First-principles data

monoclinic GeO$_{14}$Si$_3$Y$_4$ in P2$_1$, #4 was studied in PBEsol, where its volume per atom equals 12.3 A^3/atom.

BiIr4As3S4 in R3 was studied in HSE06, where its volume per atom equals 17.0 A^3/atom.

Within PBEsol, monoclinic Al$_{18}$Ni$_3$Ta$_2$Ti in C2, #5 is found to have a volume per atom of 14.9 A^3/atom.

tetragonal GaO$_2$SSb in P4mm, #99 was studied in PBEsol, where its volume per atom equals 15.3 A^3/atom.

K5LiSb2 in R-3m was studied in r2SCAN, where its volume per atom equals 37.9 A^3/atom.

wurtzite CdO was studied in PBEsol, where its volume per atom equals 16.1 A^3/atom. In experiments on CdO (Fm-3m), the volume is 12.95 Å³/atom (diffraction).

Within rVV10, monoclinic CdClI in P2$_1$/m, #11 is found to have a volume per atom of 31.9 A^3/atom.

Ba1 Ca1 O6 Sr1 Ta1 in Cm was studied in SevenNet-0 (machine-learned potential), where its volume per atom equals 15.3 A^3/atom.

Within SevenNet-0 (machine-learned potential), tetragonal CsRbTe in P4/nmm, #129 is found to have a volume per atom of 56.7 A^3/atom.

orthorhombic AsCu$_5$Pt$_6$ in Immm, #71 was studied in SevenNet-0 (machine-learned potential), where its volume per atom equals 14.1 A^3/atom.

alpha-PbO2-type GeO$_2$ was studied in PBEsol, where its volume per atom equals 9.2 A^3/atom. Experimentally, GeO2 (P42/mnm) has a volume of 9.21 Å³/atom (diffraction).

Within r2SCAN, triclinic IrP$_8$Rh$_3$ in P1, #1 is found to have a volume per atom of 15.1 A^3/atom.

Within PBEsol, cubic Ca$_3$F$_8$Mg in Pm$\bar{3}$m, #221 is found to have a volume per atom of 12.5 A^3/atom.

hexagonal Lu$_2$O$_2$Se in P6$_3$/mmc, #194 was studied in HSE06, where its volume per atom equals 16.4 A^3/atom.

tetragonal GePPt$_5$ in P4/mmm, #123 was studied in PBEsol, where its volume per atom equals 15.1 A^3/atom.

tetragonal Au$_2$GaLa$_2$ in P4/mbm, #127 was studied in PBEsol, where its volume per atom equals 24.8 A^3/atom.

tetragonal CdGaZn in P4/nmm, #129 was studied in r²SCAN+D3(BJ)-ATM, where its volume per atom equals 18.4 A^3/atom.

orthorhombic Ge$_3$Hf$_2$SiTa$_4$ in Amm2, #38 was studied in PBEsol, where its volume per atom equals 16.6 A^3/atom.

Within PBEsol, triclinic Ge$_5$O$_{28}$Si$_3$Y$_8$ in P1, #1 is found to have a volume per atom of 12.6 A^3/atom.

Within PBEsol, monoclinic Ag$_2$In$_2$Se$_3$Te in C2, #5 is found to have a volume per atom of 28.7 A^3/atom.

Within CHGNet 0.3.0 (machine-learned potential), tetragonal Hf$_3$Si$_2$ in P4/mbm, #127 is found to have a volume per atom of 18.1 A^3/atom.

Within r2SCAN, monoclinic Al$_4$GaIn$_3$N$_2$P$_6$ in Cm, #8 is found to have a volume per atom of 19.9 A^3/atom.

Within HSEsol, A15 AuTa$_3$ in Pm$\bar{3}$n, #223 is found to have a volume per atom of 17.3 A^3/atom. Measurements on it find a volume of 17.78 Å³/atom (diffraction).

orthorhombic Cd$_2$HgS$_3$ in Imm2, #44 was studied in LDA, where its volume per atom equals 24.0 A^3/atom.

Within PBEsol, Hf3Cr2N5 in I4/mmm is found to have a volume per atom of 10.5 A^3/atom.

antifluorite Li$_2$S in Fm$\bar{3}$m, #225 was studied in optB88-vdW, where its volume per atom equals 15.8 A^3/atom. Measurements on Li2S (Fm-3m) find a volume of 15.62 Å³/atom (diffraction).

Within r²SCAN+rVV10, ZrSnPtSe6 in Cm is found to have a volume per atom of 24.4 A^3/atom.

Within PBEsol, orthorhombic As$_2$HfS$_2$Zr in Imm2, #44 is found to have a volume per atom of 18.4 A^3/atom.

monoclinic AlInS$_2$ in C2, #5 was studied in r2SCAN, where its volume per atom equals 26.8 A^3/atom.

Within HSE06, monoclinic As$_3$P$_2$SbSc$_4$Y$_2$ in Cm, #8 is found to have a volume per atom of 22.0 A^3/atom.

Within PBEsol, orthorhombic As$_2$Ni$_2$Yb in Fmmm, #69 (remark: doubtful: it relaxed to a cell whose proportions differ from the given one's by over 8%) is found to have a volume per atom of 15.5 A^3/atom.

HfZrS4 in P2/m was studied in SevenNet-l3i5+D3(BJ) (machine-learned potential), where its volume per atom equals 22.2 A^3/atom.